PET-MAD, harmonic (on a structure that the potential relaxed and DFT didn't) run on As2O3 (space group Fdd2, orthorhombic) finished: lowest Γ-point optical phonon frequency from a machine-learned potential (negative if imaginary) = -8 cm^-1, maximum phonon frequency at Γ from a machine-learned interatomic potential (no NAC) = 813 cm^-1, lowest cell-doubling zone-boundary phonon frequency (MLIP, imaginary modes shown as negative) = -8 cm^-1, wavenumber of the largest imaginary mode from a machine-learned force field (written as negative, 0 if absent) = -12 cm^-1, highest phonon frequency from a machine-learned interatomic potential = 814 cm^-1 [measured: As2O3 (P21/c): highest zone-centre phonon 814 cm⁻¹ (Raman)]
a learned potential, harmonic, on a structure that the potential relaxed and DFT didn't run on C7H12N2Cl2 (space group C2/m, monoclinic) finished: lowest Γ-point optical phonon frequency from a machine-learned potential (negative if imaginary) = -21 cm^-1, maximum phonon frequency at Γ from a machine-learned interatomic potential (no NAC) = 3174 cm^-1, lowest cell-doubling zone-boundary phonon frequency (MLIP, imaginary modes shown as negative) = -38 cm^-1, wavenumber of the largest imaginary mode from a machine-learned force field (written as negative, 0 if absent) = -38 cm^-1, highest phonon frequency from a machine-learned interatomic potential = 3174 cm^-1
PET-MAD, harmonic (on a structure that the potential relaxed and DFT didn't) run on LuAcCl6 (space group P312) finished: lowest Γ-point optical phonon frequency from a machine-learned potential (negative if imaginary) = -23 cm^-1, maximum phonon frequency at Γ from a machine-learned interatomic potential (no NAC) = 257 cm^-1, lowest cell-doubling zone-boundary phonon frequency (MLIP, imaginary modes shown as negative) = -19 cm^-1, wavenumber of the largest imaginary mode from a machine-learned force field (written as negative, 0 if absent) = -23 cm^-1, highest phonon frequency from a machine-learned interatomic potential = 257 cm^-1
a learned potential, harmonic, on a structure that the potential relaxed and DFT didn't run on Zr8H9 (space group F-43m, cubic) finished: lowest Γ-point optical phonon frequency from a machine-learned potential (negative if imaginary) = 77 cm^-1, maximum phonon frequency at Γ from a machine-learned interatomic potential (no NAC) = 1309 cm^-1, lowest cell-doubling zone-boundary phonon frequency (MLIP, imaginary modes shown as negative) = 60 cm^-1, wavenumber of the largest imaginary mode from a machine-learned force field (written as negative, 0 if absent) = 0 cm^-1, highest phonon frequency from a machine-learned interatomic potential = 1315 cm^-1, average phonon frequency from a machine-learning interatomic potential = 688 cm^-1
PET-MAD, harmonic, on a structure that the potential relaxed and DFT didn't run on Na2CuTaSe4 (space group P-42m) finished: lowest Γ-point optical phonon frequency from a machine-learned potential (negative if imaginary) = 10 cm^-1, maximum phonon frequency at Γ from a machine-learned interatomic potential (no NAC) = 280 cm^-1, lowest cell-doubling zone-boundary phonon frequency (MLIP, imaginary modes shown as negative) = -3 cm^-1, highest phonon frequency from a machine-learned interatomic potential = 286 cm^-1
a learned potential, harmonic, on a structure that the potential relaxed and DFT didn't run on Na6Mn5Te8 (space group C2, monoclinic) finished: lowest Γ-point optical phonon frequency from a machine-learned potential (negative if imaginary) = 25 cm^-1, maximum phonon frequency at Γ from a machine-learned interatomic potential (no NAC) = 223 cm^-1, lowest cell-doubling zone-boundary phonon frequency (MLIP, imaginary modes shown as negative) = 11 cm^-1, wavenumber of the largest imaginary mode from a machine-learned force field (written as negative, 0 if absent) = 0 cm^-1, highest phonon frequency from a machine-learned interatomic potential = 228 cm^-1, average phonon frequency from a machine-learning interatomic potential = 115 cm^-1
a learned potential, harmonic, on a structure that the potential relaxed and DFT didn't run on TlCaI3 (space group R3c, rhombohedral) finished: lowest Γ-point optical phonon frequency from a machine-learned potential (negative if imaginary) = 28 cm^-1, maximum phonon frequency at Γ from a machine-learned interatomic potential (no NAC) = 187 cm^-1, lowest cell-doubling zone-boundary phonon frequency (MLIP, imaginary modes shown as negative) = 11 cm^-1, wavenumber of the largest imaginary mode from a machine-learned force field (written as negative, 0 if absent) = 0 cm^-1, highest phonon frequency from a machine-learned interatomic potential = 208 cm^-1, average phonon frequency from a machine-learning interatomic potential = 79 cm^-1
PET-MAD, harmonic (on a structure that the potential relaxed and DFT didn't) run on WC-type MoN (space group P-6m2, hexagonal) finished: lowest Γ-point optical phonon frequency from a machine-learned potential (negative if imaginary) = 301 cm^-1, maximum phonon frequency at Γ from a machine-learned interatomic potential (no NAC) = 391 cm^-1, lowest cell-doubling zone-boundary phonon frequency (MLIP, imaginary modes shown as negative) = 102 cm^-1, wavenumber of the largest imaginary mode from a machine-learned force field (written as negative, 0 if absent) = 0 cm^-1, highest phonon frequency from a machine-learned interatomic potential = 507 cm^-1, average phonon frequency from a machine-learning interatomic potential = 292 cm^-1